Simulation summary

orthorhombic BaF4Pb (Pmn21, No. 31), NSP calculation by PBE0 → mean atomic volume 17.4 Å³/atom
A15 Ta3Au (Pm-3n) by r²SCAN → mean atomic volume 17.7 Å³/atom; vs expt.: volume = 17.78 Å³/atom (diffraction)
orthorhombic BeMn2O4 (Pnma, No. 62) by r²SCAN+U → mean atomic volume 9.6 Å³/atom
Ag3NbSe3S (R3m) by r²SCAN+rVV10 → mean atomic volume 28.2 Å³/atom
cubic C7Nb6Zr2 (Fm-3m, No. 225) by r²SCAN → mean atomic volume 12.4 Å³/atom
monoclinic La3O10Re2 (C2/m, No. 12) by r²SCAN → mean atomic volume 13.3 Å³/atom; vs expt.: volume = 13.31 Å³/atom (diffraction)
triclinic Bi2HgNa4O8 (P-1, No. 2) by r²SCAN → mean atomic volume 14.4 Å³/atom
NiPtAl4 (I41/amd) by r²SCAN → mean atomic volume 16.1 Å³/atom
Cs2K3Cd5P5 (Amm2) by r²SCAN → mean atomic volume 30.3 Å³/atom
tetragonal Co4Sb5Zr5 (I-4m2, No. 119) by r²SCAN → mean atomic volume 19.6 Å³/atom
cubic CCo12Pt4 (Im-3m, No. 229) by r²SCAN → mean atomic volume 11.6 Å³/atom
cubic EuMg (Pm-3m, No. 221) by r²SCAN → mean atomic volume 32.5 Å³/atom
Zr5CuGe3 (P63/mcm) by r²SCAN → mean atomic volume 18.7 Å³/atom
monoclinic BHfLaO5 (C2, No. 5) by GGA-PBE → mean atomic volume 13.2 Å³/atom
monoclinic AcNbO6Ra2 (C2/m, No. 12) by r²SCAN → mean atomic volume 17.4 Å³/atom
monoclinic MnNbO4 (C2/m, No. 12) by r²SCAN+U → mean atomic volume 12.9 Å³/atom
orthorhombic Mg5Ni2O8 (Immm, No. 71) by r²SCAN+U → mean atomic volume 9.6 Å³/atom
Na3I2Cl (P-3m1) by r²SCAN+rVV10 → mean atomic volume 28.8 Å³/atom
ellisite (AsS3Tl3) by rev-vdW-DF2 → mean atomic volume 26.9 Å³/atom; vs expt.: volume = 26.41 Å³/atom (diffraction)
Pt6Al3Si (Pmn21), no spin by GGA-PBE → mean atomic volume 14.9 Å³/atom
Lu6MgNi2 (Immm) by r²SCAN → mean atomic volume 23.4 Å³/atom
orthorhombic Ba2Bi2Cd (Ibam, No. 72) by GGA-PBE → mean atomic volume 40.7 Å³/atom
NaLu5C2O4 (C2/m) by r²SCAN → mean atomic volume 13.6 Å³/atom
hexagonal BiO4V (P6422, No. 181) by GGA-PBE → mean atomic volume 17.4 Å³/atom; vs expt.: BiO4V (Pbcn): volume = 13.51 Å³/atom (diffraction)